- monoclinic Li2ScMnSe4 (space group #10): PBEsol net magnetic moment μ 0.50 Bohr magnetons per atom
- CuBiO2 (space group Pma2): r2SCAN (remark: doubtful) lattice constant c 4.260 Å, closest interatomic contact involving bismuth 2.206 Å
- rhombohedral B13P2 (space group #166): AM05 electronic density of states near the Fermi level (within about 0.4 eV) 0.204 states/eV per atom
- SnSe3 (space group P4/nmm): PBEsol ρ 6.116 g/cc, mean distance to the closest neighbouring atom 2.769 Å, a 3.872 Å, lattice constant c 12.88 Å, mean distance d_avg of the 6 nearest atoms from the Se site 2.947 Å
- tetragonal ordered Hf0.2Ti0.8N (space group #139), +0.75% [110] uniaxial strain: PET-MAD-S 1.6 (machine-learned potential) strain energy 0.863 meV/atom, σ_uniaxial (tensile > 0) 3.658 GPa
- orthorhombic NbPtSi (space group #74): MACE-MPA-0 (machine-learned potential) (remark: without LO-TO splitting) highest optical phonon frequency at Γ 354 cm-1
- tetragonal Ba2MgCd4Al3 (space group #115): r2SCAN formation energy per atom -0.25 eV per atom
- Fe2CoGe (space group F-43m), +1% uniaxial strain along [001]: r2SCAN net magnetic moment μ 1.46 Bohr magnetons per atom [measured: unstrained Fe2CoGe (F-43m): saturation moment per atom 1.25 μB (polycrystal, 5 K, SQUID magnetometry at 5 T)]
- rhombohedral In4Al3As6Sb (space group #160): vdW-DF-cx (remark: doubtful: the gap is so narrow that the bands may be crossed or inverted) calculated direct band gap 0.130 eV
- trigonal ZrN2O6F2 (space group #164): SevenNet-0+D3(BJ) (machine-learned potential) formation energy per atom -1.07 eV per atom
- tetragonal K2HfTaO6 (space group #123), P4/mmm-type order, 33% pairs of dissimilar atoms: PBEsol volume per atom 13.4 Å³ per atom
- hexagonal HfPdNiAl (space group #187): PET-OMat-S (machine-learned potential) bulk modulus K 151 GPa